Task: estimate the DFT (LDA) result for tetragonal TaBiBa$_{2}$O$_{6}$ [P4/mmm].
Answer: heat of formation -2.82 eV per atom

Task: estimate the DFT (LDA) result for cubic Cu$_{3}$As (uniaxially strained by -2.25% along [001], zero transverse strain).
Answer: average nearest-neighbour interatomic distance 2.363 Å, shortest As–neighbor distance in the first coordination shell 2.359 Å and maximum first-shell As–neighbour separation r$_{max}$ 2.534 Å

Task: estimate the DFT (PBE) result for a free-standing 2D crystal of MoSeTe (under an in-plane biaxial strain of -0.75%) (remark: doubtful: the gap is so narrow that the bands may be crossed or inverted).
Answer: computed E$_{gap}$ 0.05 eV

Task: estimate the GW (G0W0@LDA) result for trigonal MoWS$_{3}$Se [P3m1] (biaxially strained by +1.6% in the (0001) plane) (remark: doubtful).
Answer: computed E$_{gap}$ 0.90 eV

Q: What does PBE+U give for trigonal Mn$_{6}$Li$_{2}$NaO$_{12}$ [P$\bar{3}$]?
A: The heat of formation is -2.00 eV per atom.

Q: What does PET-OMat-S+D3(BJ) (machine-learned potential) give for α-Si3N4 [P31c] (-2.4% uniaxial strain along [0001])?
A: The V/N is 10.3 A^3/atom.
Experimentally, unstrained Si3N4 (P31c) has a volume of 10.49 Å³/atom (diffraction).

Q: What does DFT (LDA) give for PtSeS [P3m1] (remark: doubtful: the gap is so narrow that the bands may be crossed or inverted)?
A: The computed E$_{gap}$ is 0.04 eV.

Task: estimate the DFT (r2SCAN) result for trigonal MoSiC$_{2}$ [P3m1] (uniaxial strain ε = +3% along [0001]).
Answer: cell length a 3.092 Å, c-axis lattice parameter 5.709 Å, theoretical density 5.201 g/cm^3, average nearest-neighbour interatomic distance 1.945 Å, shortest Mo–neighbor distance in the first coordination shell 2.033 Å and maximum first-shell Mo–neighbour separation r$_{max}$ 2.161 Å